Computed values

GaCoRuTi (F-43m), under 4 GPa by GGA-PBEsol -> volume 13 Å³/atom
silver hexafluoroantimonate(V) (R-3), under 6 GPa by PBEsol+D3(BJ) -> volume 13 Å³/atom; vs expt.: AgSbF6 (Ia-3) at ambient pressure: volume 14.70 Å³/atom (diffraction)
Al3Sc3PNO6 (Cm) by GGA-PBEsol -> volume 12 Å³/atom
Ta4Cr3RuN4 (I4mm) by GGA-PBEsol -> volume 11 Å³/atom
Al3PAs2 (P6_3mc) by GFN1-xTB (tight binding) -> volume 22 Å³/atom
CuBa4NaC2O10 (I-42m), under 12 GPa by PET-OMAD-S (machine-learned potential) -> volume 13 Å³/atom
Cu2V3 (I4/mmm) by r²SCAN+SOC -> volume 13 Å³/atom
SbOCl2Br (C2/m) by PET-OMAD-S+D3(BJ) (machine-learned potential) -> volume 23 Å³/atom
Ti3NbAl4 (C2) by GGA-PBEsol -> volume 16 Å³/atom
PtSi4C4Sn (P3m1), (11-20)-plane biaxial strain: +1% by BLYP -> volume 14 Å³/atom
CuScSe2 (P3m1) by rev-vdW-DF2 -> volume 24 Å³/atom
In4IrPdLa2 (Amm2) by PET-OMAD-S (machine-learned potential) -> volume 23 Å³/atom